Computed values

PBE+U run on MgGd3AlS7 (space group P63, hexagonal) finished: a-axis length = 9.820 Å, c lattice constant = 6.197 Å
DFT (PBEsol) run on PbHgS2 (space group R-3m, rhombohedral), external pressure of 4 GPa finished: computed band-gap energy = 0.00 eV
DFT (PBEsol) run on HfTi2VO8 (space group Pmmm, orthorhombic), uniaxially strained by +2% along [001], zero transverse strain finished: spin polarisation in the vicinity of the Fermi level = 93.76 %, largest atomic spin magnetic moment = 1.145 μB
r2SCAN+D3(BJ) run on arsenic sulfoiodide (AsSI) (space group Pnma, orthorhombic), +2% (001) biaxial strain, out-of-plane dimension fixed finished: strain-induced change in total energy = 3.540 meV per atom, half-trace of the in-plane stress tensor (compression negative) = 1.041 GPa
PET-OMat-S (machine-learned potential) run on chalcopyrite silver gallium ditelluride finished: G_H = 15.78 GPa, Young's modulus (Voigt–Reuss–Hill average) = 41.83 GPa, C11 = 54.67 GPa, C12 = 34.24 GPa, C13 = 33.16 GPa, C33 = 49.48 GPa
DFT (LDA) run on ordered RbCaAs0.5Sb0.5 (space group P4mm, tetragonal) finished: electron effective mass = 0.22 m_0
B3LYP run on Ag2Cu2OS (space group Cmm2), -1% uniaxial strain along [100] finished: computed direct gap E_g,dir = 2.235 eV
DFT (PBE) run on InGa3Al2N6 (space group P-4m2, tetragonal), under biaxial strain of -2.25% in the (110) plane finished: lowest zone-center optical phonon frequency (negative if imaginary) = 92.24 cm^-1
SevenNet-l3i5 (machine-learned potential) run on WFe2B3 (space group Cmcm, orthorhombic) (remark: without LO-TO splitting) finished: highest-frequency Γ mode without LO–TO splitting = 760 cm^-1
SevenNet-0 (machine-learned potential) run on Cu2NiPbS4 (space group I-4, tetragonal), -1.6% uniaxial deformation along [001] finished: volume per atom = 20.0 Å^3/atom
DFT (PBE) run on TaMo2W4Al (space group P4/mmm, tetragonal) finished: electronic DOS in a window of about ±0.2 eV centered on the Fermi energy = 0.770 states/eV per atom
DFT (r2SCAN) run on LaBiAl2O6 (space group Imm2, orthorhombic) finished: electron effective mass = 0.38 m_0
DFT (LDA) run on Co3Pt (space group Pm-3m, cubic) (remark: doubtful: it includes the strain energy of another functional's geometry) finished: ΔE_f = -0.02 eV atom⁻¹
MACE-MPA-0 (machine-learned potential) run on Cd5HgS6 (space group P3m1, trigonal), sheared by +2.25% between the [0001] and [11-20] axes finished: strain-induced change in total energy = 0.532 meV per atom, shear stress σ_s = 0.286 GPa
DFT (PBE) run on Y3MnNi5 (space group R-3, rhombohedral) finished: volume per atom = 16.8 Å^3/atom
GW (G0W0@PBE) run on anatase-type tin(IV) oxide, under biaxial strain of -3% in the (100) plane finished: computed band-gap energy = 3.64 eV [experimental value: unstrained SnO2 (phase not stated): band gap 3.6 eV (bulk, approximate)]
GW (G0W0@PBE) run on barium monosulfide (BaS) (space group P63/mmc, hexagonal), initial structure: wurtzite finished: computed band-gap energy = 3.95 eV [experimental value: BaS (Fm-3m): band gap 4.0 eV]
DFT (PBEsol) run on SnZnO2 (space group R3m, rhombohedral) (remark: doubtful: this method may have relaxed the cell to another structure than the given one) finished: computed direct gap E_g,dir = 0.745 eV
PET-OMAD-S (machine-learned potential) run on ordered Si2.5Ge0.5C2 (space group Cm, monoclinic), +1% uniaxial deformation along [100] finished: strain-induced change in total energy = 1.380 meV per atom, uniaxial stress (+ tensile, − compressive) = 3.604 GPa
PBE+D3(BJ) run on CoVS2Se2 (space group P-6m2, hexagonal) finished: ΔE_f = -0.49 eV atom⁻¹
PBE+D3(BJ) run on magnesium diiodide (MgI2) (space group R-3m, rhombohedral), under biaxial strain of -1.5% in the (0001) plane finished: a-axis length = 4.062 Å, c lattice constant = 20.71 Å, density = 4.681 g/cm^3, mean distance to the closest neighbouring atom = 2.896 Å, shortest I–X distance (X in the first shell) = 2.896 Å, d_max from I to its first coordination shell = 2.896 Å [experimental value: unstrained MgI2 (P-3m1): density 4.43 g/cm³ (observed density)]
DFT (r2SCAN) run on Sc2GaN3 (space group P-6m2) finished: volume per atom = 12.6 Å^3/atom
DFT (LDA) run on germanium(II) telluride (GeTe) (space group Pnma, orthorhombic) (remark: doubtful: it includes the strain energy of another functional's geometry) finished: ΔE_f = -0.05 eV atom⁻¹ [experimental value: GeTe (R3m): formation enthalpy -33.5 kJ/mol, or -0.174 eV/atom]
Tersoff (force field) run on silicon(IV) oxide (SiO2) (space group Cmcm, orthorhombic) finished: volume per atom = 18.8 Å^3/atom [experimental value: SiO2 (P3221): volume 12.56 Å³/atom (diffraction)]
DFT (PBEsol) run on Cd2MgSe3 (space group P3m1, trigonal) finished: volume per atom = 27.5 Å^3/atom
DFT (PBE) run on ordered Mg0.5Zn0.5O (space group P4/mmm, tetragonal), -1.6% uniaxial deformation along [110] finished: mean lateral strain ε_lat = 0.543 %
PBE0@PBE run on Sb2S3 (space group C2/m), +3% biaxial strain in the (001) plane, other dimensions held finished: computed direct gap E_g,dir = 1.992 eV [experimental value: unstrained Sb2S3 (Pnma): smallest direct gap 1.72 eV (single crystal, optical absorption)]
DFT (r2SCAN) run on ordered Cs0.5Rb0.5H (space group P4/mmm, tetragonal) finished: electron effective mass = 0.41 m_0
MEAM (force field) run on MnNi2 (space group P-3m1, trigonal) finished: G_H = 69.52 GPa, Young's modulus (Voigt–Reuss–Hill average) = 182.9 GPa, C11 = 284.8 GPa, C12 = 123.6 GPa, C13 = 101.9 GPa, C33 = 265.1 GPa
DFT (r2SCAN) run on ordered In0.25Ga0.75N (space group P63mc, hexagonal), sheared by +3.38% between the [1-100] and [0001] axes finished: computed band-gap energy = 1.48 eV [experimental value: In0.25Ga0.75N (alloy, P63mc): band gap 2.55 eV (film, 105 nm, 295 K, optical transmission)]
HSE06@PBE run on PbGeO2 (space group Pnma, orthorhombic) finished: computed band-gap energy = 2.63 eV
DFT (r2SCAN) run on ordered ZnSn0.5Ge0.5O3 (space group C2/m, monoclinic), -1% uniaxial deformation along [001] finished: d_max from Ge to its first coordination shell = 1.969 Å, mean lateral strain ε_lat = 0.149 %